## BeAuF5 (C2/c)
r2SCAN+rVV10 results
density: 6.07 g cm⁻³
formation energy ΔEcp relative to the most competing phases: 119 meV per atom
cohesive energy: 3.78 eV/atom
density of states at the Fermi energy: 0.07 per eV per atom

## K2Mg4Cd13 (R3m)
r2SCAN results
density: 5.95 g cm⁻³
formation energy ΔEcp relative to the most competing phases: 25 meV per atom
cohesive energy: 1.27 eV/atom
density of states at the Fermi energy: 0.39 per eV per atom

## K2Hg7 (No. 164)
r2SCAN results
atomic volume: 29.4 Å^3/atom

## Zr2OCl (P-3m1)
r2SCAN+rVV10 results
magnetic moment: 0.00 μB/atom

## Ge2V3O10 (No. 136)
r2SCAN+U results
maximum altermagnetic spin splitting: 0.12 eV
average AM spin splitting: 0.019 eV
E(lowest non-altermagnetic order) − E(lowest altermagnetic order): 1.3 meV per magnetic atom

## ThOBr2 (No. 194)
rev-vdW-DF2 results
atomic volume: 25.1 Å^3/atom

## BiHgOS (C2/m)
r2SCAN+rVV10 results
density: 9.19 g cm⁻³
formation energy ΔEcp relative to the most competing phases: 12 meV per atom
cohesive energy: 3.05 eV/atom

## Li2BeTeBr2 (No. 160)
r2SCAN results
calculated bandgap energy: 3.63 eV

## Rb2SiF6 (rubidium fluosilicate) (No. 225)
HSE06 results
calculated minimum direct energy gap: 9.59 eV

## Na2CoP2O7 (P42/mnm), element: Na
r2SCAN results
energy above the convex hull with all sodium removed: 226 meV per atom

## MnO(OH) (Pna21)
r2SCAN+rVV10 results
atomic volume: 8.1 Å^3/atom
expt.: MnO(OH) (Pnma): volume = 8.72 Å³/atom (diffraction)

## BiCdO2Cl (No. 11)
HSE06 results
calculated minimum direct energy gap: 4.28 eV

## rhombohedral vanadium(III) iodide
r2SCAN+rVV10 results
ΔEf: -0.69 eV/atom
expt.: formation enthalpy = -67 kcal/mol (BiI3 type, 298 K)

## cotunnite (lead dichloride) (No. 62)
G₀W₀@r2SCAN, before the exciton results
calculated QP gap Eg (G₀W₀, no e–h interaction): 5.60 eV

## Li7V2O2Br9 (No. 71)
r2SCAN+U+rVV10 results
density: 3.88 g cm⁻³
formation energy ΔEcp relative to the most competing phases: 27 meV per atom

## Ca4U2O9 (No. 9)
r2SCAN results
ΔEf: -3.47 eV/atom

## CsWSbO6 (Ima2), temperature: 1200
PET-MAD corrected by r2SCAN results
linear thermal expansivity α averaged over 300–1200 K in molecular dynamics with a DFT-corrected ML force field: 6.4 ×10⁻⁶ K⁻¹
magnitude of the mean CLTE, 300 K to 1200 K: 6.4 ×10⁻⁶ K⁻¹

## RaLuCuSe3 (No. 11)
r2SCAN results
first-step mass loss due to Se release: 5.6 %

## EuSbO2I (No. 63)
r2SCAN+U, with Eu²⁺ and U = 5 eV results
bottom of the unoccupied 4f states (r2SCAN+U): 11.2 eV
r2SCAN+U energy of the highest occupied 4f state: 0.6 eV

## FeSbO4 (iron(III) antimonate) (No. 13)
r2SCAN+U results
maximum atomic magnetic moment μ_max: 4.02 μ_B
μ_0M_s: 0.00 T
lowest energy among non-FM spin configurations, referenced to FM: -23 meV per magnetic atom

## NiPd2Cl6 (No. 12)
HSE06 results
HSE06 band gap: 2.37 eV

## LiBeN (No. 194)
PBE results
formation energy ΔEcp relative to the most competing phases: 37 meV per atom

## BaAl4 (No. 139)
r2SCAN results
atomic volume: 23.6 Å^3/atom

## Ba2WMoO6 (No. 139)
r2SCAN+U results
density: 7.84 g cm⁻³

## CaAl2Si2-type BaMg2As2 (P-3m1)
Slack's formula on r2SCAN+rVV10's elastic constants results
Slack-model lattice thermal conductivity κL at 300 K: 15.7 W m-1 K-1

## UPtSi (No. 63)
r2SCAN results
energy released on reaction with ice: 2.93 eV per molecule

## RbNa2P (No. 59)
r2SCAN+rVV10 results
ΔEf: -0.41 eV/atom

## VMoOsB6 (No. 156), no spin
r2SCAN results
incompressibility: 311 GPa

## Ba3BiO3I3 (No. 11)
HSE06 results
calculated minimum direct energy gap: 4.36 eV

## Ba3InB9O18 (No. 176)
r2SCAN+rVV10 results
calculated bandgap energy: 5.68 eV

## TlAlTe2 (No. 119)
HSE06 results
calculated minimum direct energy gap: 1.65 eV

## Cs4Rb3GdO5 (No. 146)
PBE results
maximum atomic magnetic moment μ_max: 6.74 μ_B
μ_0M_s: 0.20 T
lowest energy among non-FM spin configurations, referenced to FM: 0.0 meV per magnetic atom